1. CoMn2Ni (space group Pmmm): PBEsol density of states within about 0.4 eV of the Fermi level 1.315 states/eV per atom, largest spin moment on one atom 2.445 μB
2. GeSi7Zr4 (space group C2): PET-OMat-S (machine-learned potential) lowest optical phonon at the zone centre (negative if imaginary) 91.16 cm⁻¹
3. AsF6Li (space group R-3): PBEsol lowest optical phonon at the zone centre (negative if imaginary) 90.32 cm⁻¹, mean electronic relative permittivity 2.059, long-wavelength refractive index (mean over directions) 1.435, birefringence (extraordinary less ordinary index) 0.002
4. MoNaO3 (space group R-3c), (0001)-plane biaxial strain: +0.5%: PBEsol lattice constant a 5.468 Å, lattice constant c 13.31 Å, density 4.825 g/cm³, mean distance to the nearest neighbour 2.070 Å, shortest distance from Mo to its first shell of neighbours 1.933 Å, longest distance from Mo to its first shell of neighbours 1.933 Å
5. CrCl3, sheet: PBEsol electron affinity 4.75 eV
6. BeHgS2 (space group P4/mmm): PET-OMAD-S (machine-learned potential) energy of formation -0.07 eV/atom
7. WMo7N8 (space group P3m1): MACE-MPA-0 (machine-learned potential) energy of formation -0.36 eV/atom
8. Cd6SSe3Te2 (space group C2/m): PBEsol calculated band gap 0.00 eV
9. CHf6N5 (space group P-3m1), +0.5% [1-100] uniaxial strain: PBEsol density of states within about 0.4 eV of the Fermi level 0.271 states/eV per atom, energy relative to the unstrained cell 0.326 meV/atom, uniaxial stress, positive in tension 1.918 GPa
10. Br3Cl3Cs2Cu2 (space group Cm), -0.8% [010] uniaxial strain: LDA largest spin moment on one atom 0.000 μB
11. AlB3N4 (space group R3m), at 1 GPa: rVV10 calculated band gap 0.48 eV
12. Rb4S4Sn (space group P-43m), at the lattice parameters of Cs4SnS4: PBEsol Poisson's ratio (Hill average) 0.323, longitudinal speed of sound in a polycrystal 1.753 km/s, transverse speed of sound in a polycrystal 0.896 km/s, elastic Debye temperature 89.79 K
13. Lu2O9Sc3Y (space group P3m1): PBEsol calculated band gap 3.35 eV
14. MoS4W, sheet, biaxially strained in plane by -0.5%: HSE06@PBE calculated band gap 2.32 eV
15. CdHgO2 (space group P4/mmm): LDA volume 13.3 Å³/atom; vs experiment: CdHgO2 (C2/m): volume 15.04 Å³/atom (diffraction)
16. C5NbTa4 (space group P-6m2), at the lattice parameters of Ta4NbN5: PBE density of states within about 0.2 eV of the Fermi level 0.714 states/eV per atom
17. BiNaO6Zr2 (space group R3), (10-10)-plane biaxial strain: -2%: HSE06@PBE calculated smallest direct gap 4.293 eV
18. MnPtNi6 (space group Pmm2): LDA (remark: doubtful: it includes the strain energy of another functional's geometry) energy of formation -0.01 eV/atom
19. bcc In: PBE density 6.857 g/cm³, mean distance to the nearest neighbour 3.306 Å, lattice constant a 3.817 Å, mean distance from the In site to its 8 nearest neighbours 3.306 Å; vs experiment: In (A6, I4/mmm): density 7.31 g/cm³ (298 K)
20. HfMoN2 (space group P-6m2), (11-20)-plane biaxial strain: +0.5%: optB88-vdW volume 10.9 Å³/atom
21. Al5V (space group R-3c): PBEsol (remark: doubtful: it includes the strain energy of another functional's geometry) energy of formation -0.17 eV/atom
22. CdZnO2 (space group P3m1), +2% biaxial strain in the (0001) plane: PBEsol calculated band gap 0.00 eV
23. NiAg (space group R-3m): PBE energy of formation 0.28 eV/atom
24. As2Fe2Na (space group I4/mmm): PBEsol density of states within about 0.2 eV of the Fermi level 0.782 states/eV per atom, spin polarisation near the Fermi level -27.97 %, largest spin moment on one atom 1.393 μB
25. C3Si (space group P-4m2): RPBE calculated smallest direct gap 1.825 eV
26. hexagonal BN, (0001)-plane biaxial strain: +2%, cell clamped out of plane: non-SCC DFTB+LJ (tight binding) calculated smallest direct gap 3.344 eV; vs experiment: BN (hexagonal (h-BN), P63/mmc): smallest direct gap 6.4 eV (film, 300 K, photocurrent spectroscopy)
27. Al2O6PbSr (space group P4/mmm): PBEsol volume 10.9 Å³/atom
28. beta-Ge3N4 (space group P63/m): PBEsol energy of formation -0.22 eV/atom; vs experiment: Ge3N4 (phase not stated): formation enthalpy -15.1 kcal/mol (298 K)
29. AuNiPdSn (space group P3m1): PBEsol density of states within about 0.2 eV of the Fermi level 0.505 states/eV per atom, mean Fermi velocity 4.808 10⁵ m/s
30. GeNi4Si3 (space group Pm): MACE-MPA-0 (machine-learned potential) shear modulus (Hill average) 70.27 GPa, Young's modulus (Hill average) 183.4 GPa
31. calcite-type GaBO3 (space group R-3c), +1.2% biaxial strain in the (0001) plane: r²SCAN strain normal to the (0001) plane -0.931 %
32. Cu6Sn5 (space group C2/c), -1% biaxial strain in the (001) plane: PBEsol volume 17.2 Å³/atom; vs experiment: unstrained Cu6Sn5 (C2/c): volume 17.78 Å³/atom (diffraction)